Simulation summary

When LaPt3Sb in I4mm is calculated with DFT (r2SCAN), the formation energy from the elements is -0.9 eV/atom.

We ran vdW-DF3-opt2 on Sc2PdAg in Fm-3m (remark: doubtful: it includes the strain energy of another functional's geometry) and found that its formation energy from the elements is -0.6 eV/atom.

We ran PET-OMat-S (machine-learned potential) on V5Al4 in I4/mmm and found that its formation energy from the elements is -0.2 eV/atom.

We ran PET-MAD-S 1.6 (machine-learned potential) on LaIr2SiGe in I2_12_12_1 and found that its formation energy from the elements is -1.0 eV/atom.

We ran DFT (PBEsol) on ZrAlNb2C3 in Cm and found that its formation energy from the elements is -0.4 eV/atom.

We ran SOGGA on Pb4SnSe2Te3 in Imm2 (remark: doubtful: it includes the strain energy of another functional's geometry) and found that its formation energy from the elements is -0.4 eV/atom.

We ran DFT (LDA) on Ba3InO in Pm-3m (remark: doubtful: it includes the strain energy of another functional's geometry) and found that its formation energy from the elements is -1.4 eV/atom.

When an ultrathin sheet of TaSn2S2Se4 in C2/m (1-layer slab) is calculated with r²SCAN+D3(BJ), the formation energy from the elements is -0.5 eV/atom.

We ran TPSS on Pt2Ni5Al7 in P2/m (remark: doubtful: it includes the strain energy of another functional's geometry) and found that its formation energy from the elements is -0.7 eV/atom.

When Cs2SeTeS in Cc is calculated with hybrid DFT (HSE06), the formation energy from the elements is -0.8 eV/atom.

When Au8Al in I4/mmm is calculated with AM05 (remark: doubtful: it includes the strain energy of another functional's geometry), the formation energy from the elements is -0.1 eV/atom.

We ran hybrid DFT (HSE06) on GaAl2P3 in C222_1 and found that its formation energy from the elements is -0.7 eV/atom.

We ran r²SCAN+SOC on Mg2Pd5Al in Pbam (remark: doubtful: it includes the strain energy of another functional's geometry) and found that its formation energy from the elements is -0.8 eV/atom.

Experiment gives KBF4 (Pnma) a formation enthalpy of -3.255 eV/atom (298 K, Kubaschewski's thermochemical tables). We ran vdW-DF3-opt2 on avogadrite (potassium tetrafluoroborate) (remark: doubtful: it includes the strain energy of another functional's geometry) and found that its formation energy from the elements is -3.1 eV/atom.

We ran PET-OMat-S (machine-learned potential) on VMoGe4 in Cmme and found that its formation energy from the elements is -0.1 eV/atom.

When Ni4CuSn in C2/m is calculated with DFT (PBEsol), the formation energy from the elements is -0.1 eV/atom.

We ran DFT (PBEsol) on PdRhRu12 in P2/m and found that its formation energy from the elements is 0.1 eV/atom.

When LuAlH4F2 in I4/mmm is calculated with DFT (r2SCAN), the formation energy from the elements is -1.5 eV/atom.

We ran DFT (PBEsol) on Ba5SnS6 in C2/m and found that its formation energy from the elements is -1.8 eV/atom.

We ran SG4 on Sc2HfZrRh12 in I4/mmm (remark: doubtful: it includes the strain energy of another functional's geometry) and found that its formation energy from the elements is -0.6 eV/atom.

When Ta3Se4 in P6_3/m is calculated with DFT (r2SCAN), the formation energy from the elements is -0.8 eV/atom.

When Ba2SrIn2P4 in C2/m is calculated with hybrid DFT (HSE06), the formation energy from the elements is -0.9 eV/atom.

When InAl2GaP2Sb2 in P1 is calculated with DFT (r2SCAN), the formation energy from the elements is -0.4 eV/atom.

We ran DFT (r2SCAN) on YPtNi in P-62m and found that its formation energy from the elements is -0.8 eV/atom.

We ran hybrid DFT (HSE06) on Al5P2AsSb2 in R3m and found that its formation energy from the elements is -0.5 eV/atom.

When an ultrathin sheet of In2TeSe in Cm (1-layer slab) is calculated with PET-OMat-S+D3(BJ) (machine-learned potential), the formation energy from the elements is -0.2 eV/atom.

When ScGa2AlO6 in C2/c is calculated with hybrid DFT (HSE06), the formation energy from the elements is -2.7 eV/atom.

We ran DFT (r2SCAN) on Cd4HgS2Se3 in Cm and found that its formation energy from the elements is -0.7 eV/atom.

We ran MS-PBEl on AlGa3Se2S2Te2 in P1 (remark: doubtful: it includes the strain energy of another functional's geometry) and found that its formation energy from the elements is -0.6 eV/atom.

We ran DFT (r2SCAN) on Ga4BP4Sb in R3m and found that its formation energy from the elements is -0.2 eV/atom.

We ran hybrid DFT (HSE06) on WNi4 in I4/m (remark: doubtful: it includes the strain energy of another functional's geometry) and found that its formation energy from the elements is 0.1 eV/atom.

We ran MACE-MPA-0 (machine-learned potential) on LaCe3Pt16In4 in P-43m and found that its formation energy from the elements is -0.8 eV/atom.